DFT-r2SCAN predicts that orthorhombic In2NiY [Cmcm, No. 63] has a volume of 20.6 Å³ per atom. In the lab, it shows a volume of 20.52 Å³/atom (diffraction).

DFT-r2SCAN gives monoclinic SnCr2S4 [P2/m, No. 10] a largest atomic moment of 2.87 μB, a magnetisation of 0.49 T, a size of the spin polarisation at Fermi level of 73 % and a lead of parallel spins over the best other order of 9 meV per magnetic atom.

DFT-r2SCAN predicts that tetragonal Ru2YbP2 [I4/mmm, No. 139] has a density of 9.33 g/cm³, an energy above competing phases of -132 meV/atom, a cohesive energy of 5.37 eV/atom and a states at Fermi level of 0.45 per eV per atom.

HSE06, on the structure from r2SCAN gives cubic RaLiF3 [Pm-3m, No. 221] an electronic permittivity in HSE06 of 2.49.

r2SCAN with spin-orbit coupling predicts that trigonal LaBaNaH6 [P3, No. 143] has a spin splitting at the conduction edge in r2SCAN of 12 meV, a share of the valence edge's spins on one axis in r2SCAN of 100 %, a spin splitting at the valence edge in r2SCAN of 2 meV, a Rashba coefficient of the valence edge in r2SCAN of 0.10 eV Å and a valley splitting of the valence edge in r2SCAN of 0.000 meV.

r2SCAN+rVV10 gives monoclinic In4Te4SeS [Pc, No. 7] a formation energy of -0.49 eV per atom.

DFT-r2SCAN gives tetragonal Ta2B [I4/mcm, No. 140] a root-mean-square Fermi velocity of 5.02 10⁵ m/s.

r2SCAN with spin-orbit coupling gives hexagonal OsHf6Te2 [P-62m, No. 189] a mean spin splitting at the Fermi level in r2SCAN of 49 meV.